{"formula": "Ir3PtSb4", "sg": "P63/mmc", "xc": "DFT-r2SCAN", "shear modulus [GPa]": 56, "Young's modulus E [GPa]": 152}
{"formula": "Ba2AsF", "sg": "Pca2_1", "xc": "HSE06+D3", "calculated min. direct gap [eV]": 1.96, "calculated fundamental gap including spin–orbit effects [eV]": 1.82, "density [g/cm³]": 5.23, "energy relative to competing phases [meV/atom]": 53}
{"formula": "barium cadmium oxide (BaCdO2)", "sg": "P3_221", "case": "O_i defect", "xc": "DFT-r2SCAN", "O binding energy (one added atom) [eV]": -0.24, "lattice volume expansion due to a single oxygen interstitial [Å3]": 1.7, "ΔM_tot of the cell on adding one O atom [μ_B]": 0.00}
{"formula": "cubic Laves phase NbCo2", "xc": "DFT-r2SCAN", "shear modulus [GPa]": 87, "Young's modulus E [GPa]": 230, "expt.": "Young's modulus 290 GPa (nanoindentation)"}